Task: estimate the HSE06 hybrid DFT result for Hg2SiO4 [Pnma].
Answer: static k value 12.5

Q: What does r2SCAN+rVV10, with PBEsol's ε∞ give for Gd<sub>4</sub>Al<sub>4</sub>O<sub>11</sub> [Pm, No. 6]?
A: The static k value is 24.0.

Q: What does r2SCANh give for Zn3SeS2 [Cc]?
A: The static k value is 8.6.

Measurements on YInO3 (P63cm) find a static permittivity of 10 (295 K, impedance spectroscopy).
Q: What does r2SCANh give for h-YInO<sub>3</sub>?
A: The static k value is 12.3.

Task: estimate the r2SCAN meta-GGA result for ordered Mg<sub>0.4</sub>Zn<sub>0.6</sub>Se<sub>0.2</sub>S<sub>0.8</sub> [Cmc2<sub>1</sub>, No. 36].
Answer: static k value 7.7

Q: What does HSEsol give for ordered Mg<sub>0.5</sub>Zn<sub>0.5</sub>S [Pna2<sub>1</sub>, No. 33]?
A: The static k value is 7.2.

Task: estimate the r2SCAN, with HSE06's ε∞ result for Sr2MnHfO6 [I4/m].
Answer: static k value 26.6

Task: estimate the r2SCAN0 result for CF-type CaAl<sub>2</sub>O<sub>4</sub>.
Answer: static k value 10.6

Task: estimate the r2SCAN meta-GGA result for Ca<sub>2</sub>Hf<sub>3</sub>O<sub>8</sub> [C2/m, No. 12].
Answer: static k value 14.6

Task: estimate the r2SCANh result for tetragonal NaGaTe2 [I4/mcm].
Answer: static k value 17.0

Task: estimate the r2SCAN meta-GGA result for Ag<sub>2</sub>CdGeS<sub>4</sub> [Pmn2<sub>1</sub>, No. 31].
Answer: static k value 9.2

Task: estimate the r2SCAN meta-GGA result for AcAlO<sub>3</sub> [Pm-3m, No. 221].
Answer: static k value 23.1